Calculated properties

Formula  Space group  System  Functional  WF [eV]  lab value
Fe4ZnGa  C2/m  (110) surface, 3.5 Å film  BEEF-vdW  4.1  -
Pt2NiAl4  R-3m  (10-10) surface, 3.6 Å film  PBEsol  4.2  -
ScZnIn2  Cmcm  (001) surface, 7.4 Å film  mBEEF  4.1  -
trigonal Te  P3121  (0001) surface, 15.9 Å film  BLYP  4.2  Te (P3121): work function 4.95 eV
Mo$_{3}$RuCo$_{2}$Si$_{3}$ (11-20)  P3m1, trigonal  t$_{film}$ = 5.9 Å  PBEsol  4.5  -
TiRhPtAu  I-4m2  (100) surface, 9.9 Å film  r²SCAN+SOC  4.6  -
Y3IrAg2  P-3m1  (10-10) surface, 4.3 Å film  PBEsol  3.1  -
YHfIr$_{2}$ (110)  P4/mmm, tetragonal  t$_{film}$ = 9.1 Å  vdW-DF2  4.2  -
ScZr$_{5}$Rh$_{6}$ (010)  Cmmm, orthorhombic  t$_{film}$ = 6.9 Å  r²SCAN+SOC  4.0  -
ordered Hf$_{0.5}$Zr$_{1.5}$Au (110)  P4mm, tetragonal  t$_{film}$ = 9.2 Å  r2SCAN  3.8  -
La$_{3}$IrNi$_{2}$Sn$_{3}$ (10-10)  P-62m, hexagonal  t$_{film}$ = 19.2 Å  r²SCAN+rVV10  2.7  -
Ca3Ga4Al2  C2/m  (010) surface, 4.4 Å film  PBEsol  2.9  -
Rh$_{2}$In$_{2}$Sn  -  film, in (10-10) orientation,, ≈8-Å-thick layer with the outermost In substituted by Ga, indices in the ordered crystal's lattice basis  HSEsol+SOC  4.6  -
Ta$_{3}$W$_{4}$Mo (110)  P4/mmm, tetragonal  t$_{film}$ = 11.3 Å  PBEsol  4.8  -
Au3GaSn  P21/m  (010) surface, 8.4 Å film  WC  4.6  -
VAgAl$_{2}$ (110)  P4/mmm, tetragonal  t$_{film}$ = 3.9 Å  vdW-DF-C09  4.0  -
B2 C1 Ni2 Tb1  I4/mmm  (1 0 0) facet, 3.5 Å film  PBEsol  4.3  -
CaRuB  P4/nmm  (100) surface, 9.9 Å film  PBEsol  3.6  -
Ba2La4Sb3O2  I4/mmm  (101) surface, 4.8 Å film  BEEF-vdW  2.7  -
Mg$_{5}$IrPd$_{4}$ (110)  P4/mmm, tetragonal  t$_{film}$ = 9.0 Å  HSE06  4.1  -
BaCuSi (100)  P4/nmm, tetragonal  t$_{film}$ = 10.4 Å  rev-vdW-DF2  3.0  -
U$_{2}$SbN$_{2}$ (101)  I4/mmm, tetragonal  t$_{film}$ = 7.3 Å  PBEsol  2.4  -
ordered Ta$_{0.8}$Nb$_{0.2}$Mo (110)  P4/mmm, tetragonal  t$_{film}$ = 6.8 Å  vdW-DF2  4.4  -
LaTiGe (100)  P4/nmm, tetragonal  t$_{film}$ = 4.1 Å  PBEsol  2.9  -